orange HgI2 (I41/amd): theory against experiment

Lattice constant c: lab: 24.667 Å (200 K, diffraction); 24.732 Å (diffraction) | calculated: HSE06+D3 25.35 Å
Volume: lab: 39.67 Å³/atom (200 K, diffraction) | calculated: rVV10 40.97 Å³/atom; r2SCAN+rVV10 40.23 Å³/atom; PET-MAD-S 1.6+D3(BJ) (machine-learned potential) 40.21 Å³/atom; HSE06+D3 42.12 Å³/atom; r2SCAN+D3(BJ) 41.04 Å³/atom
Lattice constant a: lab: 8.786 Å (200 K, diffraction); 8.776 Å (diffraction) | calculated: HSE06+D3 8.931 Å